Computed values

At the HSE06@PBE level, lead pyrophosphate (Pb2P2O7) [P21/c] (+1.5% isotropic strain within the (001) plane) shows a calculated bandgap of 5.14 eV. According to MS2, PbAl2HfO6 [P4/mmm] has a calculated bandgap of 2.17 eV. According to PBEsol, HfVO4 [R-3m] has a calculated bandgap of 0.00 eV. At the HSE06@PBE level, Ba2OS [R-3m] shows a calculated bandgap of 3.03 eV. At the r2SCAN level, BaAl4 [I4/mmm] (under 8 GPa) shows a calculated bandgap of 0.00 eV. At the rev-vdW-DF2 level, alpha-silver(II) fluoride (+3% isotropic strain within the (001) plane) shows a calculated bandgap of 0.00 eV. Experiment gives unstrained AgF2 (alpha-AgF2, Pbca) a band gap of 2.2 eV (ceramic, spectroscopic ellipsometry). According to PBEsol, beta-silicon carbide (+1% isotropic strain within the (111) plane) has a calculated bandgap of 1.17 eV. Experimentally, unstrained SiC (cubic, F-43m) has a band gap of 2.39 eV (300 K). At the PBE0+D4 level, Ga3AlAs4 [P-4m2] (+1% biaxial strain in the (001) plane) shows a calculated bandgap of 2.02 eV. As measured, Ga0.75Al0.25As (alloy, F-43m) has a band gap of 1.81 eV (film, 300 K, direct, reflectivity). According to PBE+D3(BJ), NbMoS2Se2 [P3m1] (+1.6% (0001) biaxial strain, out-of-plane dimension fixed) has a calculated bandgap of 0.00 eV. According to PBEsol, BiLaO3 [R3c] has a calculated bandgap of 3.19 eV. At the r2SCAN+rVV10 level, PbSbS2Br [C2/m] (-1% uniaxial strain parallel to [100]) shows a calculated bandgap of 1.35 eV. At the PBE level, chalcopyrite CuBS2 shows a calculated bandgap of 1.74 eV. Measurements on it find a band gap of 3.61 eV (powder, UV-Vis diffuse reflectance). According to PBE+D3(BJ), ordered AlAs0.5Sb0.5 [Pmn21] has a calculated bandgap of 0.87 eV. According to optB86b-vdW, Sn2SSe3 [Pm] has a calculated bandgap of 0.55 eV. According to GW (G₀W₀@PBE), ordered Ga0.5Al0.5N [P3m1] (in the InAlN2 lattice) has a calculated bandgap of 2.51 eV. At the HSE06@PBE level, NaLiNb2O6 [R3] (-1.5% isotropic strain within the (11-20) plane) shows a calculated bandgap of 5.93 eV.